Computed values

DFT (r2SCAN) gives AgIn2AsSe2 [I-4m2] a lattice constant a of 4.273 Å, a lattice constant c of 18.57 Å, a density of 5.588 g/cm³ and a mean distance to the nearest neighbour of 2.634 Å.
DFT-PBEsol gives Hf3SiC [Cmcm] a formation energy of -0.86 eV/atom.
DFT (r2SCAN) gives CdHg3SeTe3 [Amm2] a lattice constant a of 4.570 Å, a lattice constant b of 9.159 Å, a lattice constant c of 12.95 Å, a density of 7.205 g/cm³ and a mean distance to the nearest neighbour of 2.762 Å.
hybrid DFT (HSE06) predicts that GeSiC2 [R3m] has a calculated band gap of 2.26 eV.
DFT-PBEsol predicts that MgCdHg3S5 [R3m] (-4.5% biaxial strain in the (10-10) plane) has a lowest optical phonon at the zone centre (negative if imaginary) of 14.83 cm⁻¹.
DFT-PBEsol gives chalcopyrite AgAlTe2 ((110)-plane biaxial strain: +1.6%, cell clamped out of plane) (remark: doubtful) a static dielectric constant of 11.2.
PET-OMAD-S (machine-learned potential) predicts that Hg7Cu [Fmmm] (remark: without LO-TO splitting) has a highest zone-center phonon of 149 cm-1.
DFT-PBEsol gives V2NiCu [P4/mmm] a lowest optical phonon at the zone centre (negative if imaginary) of 146.1 cm⁻¹, a resistivity from phonons at 300 K (in the basal plane) of 16.13 μΩ cm, a resistivity from phonons at 300 K (along c) of 22.99 μΩ cm, an electron-phonon coupling constant λ of 0.548 and an electrons' mean free path at 300 K of 4.327 nm.
DFT (r2SCAN) gives VW2N3 [P-62c] a transverse speed of sound in a polycrystal of 4.240 km/s and an elastic Debye temperature of 657.0 K.
Experimentally, AlN (F-43m) has an electronic permittivity of 4.2 (zinc blende). Experimentally, AlN (P63mc) has a refractive index of 2.1. DFT (LDA) predicts that AlN [F-43m] has a mean electronic relative permittivity of 4.584, a long-wavelength refractive index (mean over directions) of 2.141 and a birefringence (extraordinary less ordinary index) of 0.000.
DFT-PBEsol predicts that Cu2B2STe2Se [C2] has a volume of 17.9 Å³/atom.
evGW@r2SCAN gives In3Ga2P2Sb3 [C2] (-0.8% isotropic strain within the (010) plane) a calculated band gap of 0.92 eV.
As measured, LiAlCl4 (P21/c) has a volume of 24.63 Å³/atom (diffraction). hybrid DFT (HSE06) gives LiAlCl4 [I-4] a volume of 29.3 Å³/atom.
DFT (r2SCAN) gives NaAg4Cl5 [I4/mmm] a calculated band gap of 1.72 eV.
DFT (LDA) predicts that Mo4Si2CN [P-3m1] has a formation energy of -0.28 eV/atom.
DFT-PBEsol predicts that HfVSi2C4 [P3m1] has a density of states within about 0.2 eV of the Fermi level of 0.275 states/eV per atom, an elastic constant C11 of 353.2 GPa, an elastic constant C12 of 119.3 GPa, an elastic constant C13 of 109.0 GPa, an elastic constant C33 of 373.1 GPa and an elastic constant C44 of 0.01 GPa.
DFT-PBEsol gives AuAlS2 [R-3m] an electron effective mass of 0.29 m_e.
DFT (r2SCAN) gives MgCdZn2Se2S2 [C2] ((001)-plane biaxial strain: -2.25%, cell clamped out of plane) a lowest optical phonon at the zone centre (negative if imaginary) of 62.12 cm⁻¹.
hybrid DFT (HSE06) gives Rb2Au2Se3S [Amm2] a calculated smallest direct gap of 2.267 eV.
r2SCAN+D4 gives gamma-InSe [R3m] (-2% biaxial strain in the (0001) plane) an energy relative to the unstrained cell of 6.752 meV/atom and a mean in-plane stress, positive in tension of -1.824 GPa.
vdW-DF-cx predicts that H2Hg2O3 [P-3m1] has a volume of 11.8 Å³/atom.
hybrid DFT (HSE06) predicts that ZnHg3Se4 [P-43m] (remark: doubtful: it includes the strain energy of another functional's geometry) has an energy of mixing from ZnSe and HgSe in the F-43m structure of 11.40 meV/atom.
HSE12s gives Zr3C2P [P63/mmc] a volume of 14.6 Å³/atom.
DFT-PBEsol gives VBiO5 [C2/c] a formation energy of -1.53 eV/atom.